Crystal & Space group & System & Method & Remark & Result & expt. \\
\hline
SnSiO$_{4}$ & P2, #3 & biaxially strained by +2% in the (001) plane, cell otherwise fixed & HSE06@PBE & - & theoretical direct gap E$_{g}$,dir 4.414 eV & - \\
B$_{2}$NP & R$\bar{3}$m, #166 & - & GGA-PBEsol & - & formation energy per atom 0.84 eV per atom & - \\
calcium zinc oxide CaZnO$_{2}$ & P3m1, #156 & - & BLYP & - & elastic stiffness coefficient c$_{33}$ 118.1 GPa; elastic stiffness coefficient c$_{44}$ 22.55 GPa; Poisson's ratio ν$_{H}$ in the Hill approximation 0.367; longitudinal sound velocity v$_{l}$ (polycrystalline) 5.663 km s⁻¹; transverse wave speed c$_{T}$ in a polycrystalline solid 2.598 km s⁻¹; Debye temperature (elastic) 349.6 K & - \\
monoclinic InGaO3 & C2/m & -0.5% uniaxial strain along [010] & GGA-PBEsol & - & total energy per atom referenced to zero strain 0.207 meV per atom; uniaxial tensile stress (negative in compression) -1.089 GPa & - \\
BN & P-6m2 & +3% biaxial strain in the (0001) plane & optB88-vdW & without LO-TO splitting & highest Γ-point phonon frequency 1215 cm^-1 & unstrained BN (hexagonal, AA' stacking, P63/mmc): highest zone-centre phonon 1366 cm⁻¹ (Raman spectroscopy) \\
AlBiPAs & R3m, #160 & - & HSE & - & theoretical energy band gap 0.00 eV & - \\
tin fluoride SnF$_{2}$ & P4$_{1}$2$_{1}$2, #92 & -1% biaxial strain parallel to (110) & GGA-PBE & - & total energy per atom referenced to zero strain 0.345 meV per atom; mean in-plane stress σ$_{∥}$ (positive = tensile) -0.283 GPa & - \\
potassium sodium lead nitride KNaPbN$_{2}$ & P$\bar{4}$m2, #115 & uniaxial strain ∥ [110]: +1.5%, transverse dimensions constant & GGA-PBE & - & avg. NN distance r$_{NN}$ 2.476 Å; min. Pb–1NN distance 2.364 Å; distance from lead to the furthest atom in its first coordination sphere 2.364 Å & - \\
Ti-Al compound Ti$_{3}$Al$_{4}$ & C2/m, #12 & - & GGA-PBE & - & V/N 16.4 Å³ per atom & - \\
GeCSi$_{10}$ & Cm, #8 & - & PET-MAD-S 1.6 (machine-learned potential) & without LO-TO splitting & highest Γ-point phonon frequency 670 cm^-1 & - \\
CsCl-type CsBr & Pm-3m & at 3 GPa & r²SCAN & - & length of lattice vector a 4.134 Å; mass density 5.002 g/cc; avg. NN distance r$_{NN}$ 3.580 Å; min. Br–1NN distance 3.580 Å; distance from bromine to the furthest atom in its first coordination sphere 3.580 Å; relative volume change -12.69 % & CsBr (CsCl type, Pm-3m) at ambient pressure: a = 4.296 Å, density 4.44 g/cm³ (293 K) \\
Y$_{2}$GeSiO$_{7}$ & Cm, #8 & +1% biaxial strain parallel to (010) & SevenNet-l3i5 (machine-learned potential) & - & total energy per atom referenced to zero strain 1.758 meV per atom; mean in-plane stress σ$_{∥}$ (positive = tensile) 2.019 GPa & - \\
SrKCO$_{3}$F & P$\bar{6}$m2, #187 & at the lattice parameters of KCaCO$_{3}$F & GGA-PBE & - & theoretical direct gap E$_{g}$,dir 4.509 eV & unstrained SrKCO3F (P-6m2): optical gap 6.36 eV (single crystal, UV transmission cut-off wavelength) \\
zinc-blende AlP & F$\bar{4}$3m, #216 & - & PBE0 & - & theoretical energy band gap 3.05 eV & band gap 2.45 eV (300 K, indirect absorption edge) \\
Fe6Co5Ni & Cmmm & +1% biaxial strain in the (001) plane & CHGNet 0.3.0 (machine-learned potential) & doubtful: it relaxed to a cell whose proportions differ from the given one's by over 8% & total energy per atom referenced to zero strain 1.055 meV per atom; mean in-plane stress σ$_{∥}$ (positive = tensile) 1.468 GPa & - \\
cadmium mercury telluride CdHg$_{4}$Te$_{5}$ & I$\bar{4}$m2, #119 & - & rev-vdW-DF2 & - & V/N 36.9 Å³ per atom & - \\
TaNbV3Mn & R3m & +1% biaxial strain in the (0001) plane & GGA-PBE & - & out-of-plane strain normal to (0001) -1.013 % & - \\
WMoSe6 & P4/mmm & at 4 GPa & GGA-PBEsol & - & length of lattice vector a 4.815 Å; unit-cell edge length c 9.635 Å; mass density 5.602 g/cc; avg. NN distance r$_{NN}$ 2.407 Å; average of the 2 shortest interatomic distances from the Se site 2.408 Å & - \\
SnGeSi$_{6}$ & R3m, #160 & - & DFT-LDA & - & V/N 21.2 Å³ per atom & - \\
magnesium zinc sulfide Mg$_{2}$ZnS$_{3}$ & P3m1, #156 & - & GGA-PBE & - & lowest q = 0 optical phonon frequency ν$_{opt}$ (minus sign if imaginary) 66.33 cm^-1 & - \\
sodium bismuth sulfide NaBiS$_{2}$ & R$\bar{3}$m, #166 & -0.8% biaxial strain parallel to (0001) & PW91 & - & electron effective mass m* 0.25 m₀ & - \\
hafnium zirconium sulfide HfZrS$_{4}$ & P4/nbm, #125 & - & GGA-PBEsol & doubtful & reciprocal of the direction-averaged inverse hole effective mass 0.282 m₀ & - \\
La7Pt3 & P63mc & - & GGA-PBE & - & formation energy per atom -0.77 eV per atom & - \\
molybdenum ruthenium nitride MoRuN$_{2}$ & P3m1, #156 & at a pressure of 10 GPa & GGA-PBEsol & - & DOS near E$_{F}$ (about ±0.2 eV) 0.688 states/eV per atom & - \\
cubic perovskite TiPbO$_{3}$ & - & - & GGA-PBE & doubtful & electron effective mass m* 0.70 m₀ & - \\
hafnium molybdenum nitride Hf$_{2}$MoN$_{3}$ & Immm, #71 & - & PET-OMat-S (machine-learned potential) & - & formation energy per atom -1.32 eV per atom & - \\
Mg-Lu-Pd-Zn compound MgLu$_{4}$Pd$_{2}$Zn & R$\bar{3}$m, #166 & biaxially strained by +2.4% in the (0001) plane, cell otherwise fixed & GGA-PBE & - & DOS near E$_{F}$ (about ±0.2 eV) 0.569 states/eV per atom; total energy per atom referenced to zero strain 12.48 meV per atom; mean in-plane stress σ$_{∥}$ (positive = tensile) 3.669 GPa & - \\
LiNa$_{7}$B$_{4}$O$_{10}$ & P1, #1 & -2% biaxial strain parallel to (001) & SevenNet-l3i5 (machine-learned potential) & - & V/N 11.3 Å³ per atom & - \\
tin sulfide SnS$_{2}$ & - & sheet, biaxially strained in plane by +3% & PET-OMat-S+D3(BJ) (machine-learned potential) & without LO-TO splitting & highest Γ-point phonon frequency 334 cm^-1 & - \\
zirconium tungsten molybdenum nitride ZrWMo$_{4}$N$_{6}$ & P3m1, #156 & -1.5% [1$\bar{1}$00] uniaxial strain & r²SCAN & - & DOS near E$_{F}$ (about ±0.4 eV) 0.407 states/eV per atom; total energy per atom referenced to zero strain 3.551 meV per atom; uniaxial tensile stress (negative in compression) -7.103 GPa & - \\
zinc-blende HgSe & - & biaxially strained by +4.5% in the (001) plane, cell otherwise fixed & GGA-PBEsol & - & total energy per atom referenced to zero strain 34.97 meV per atom; mean in-plane stress σ$_{∥}$ (positive = tensile) 3.908 GPa & - \\
YCrO3 & Pnma & - & GGA-PBE & not the ground state; without LO-TO splitting & highest Γ-point phonon frequency 625 cm^-1 & - \\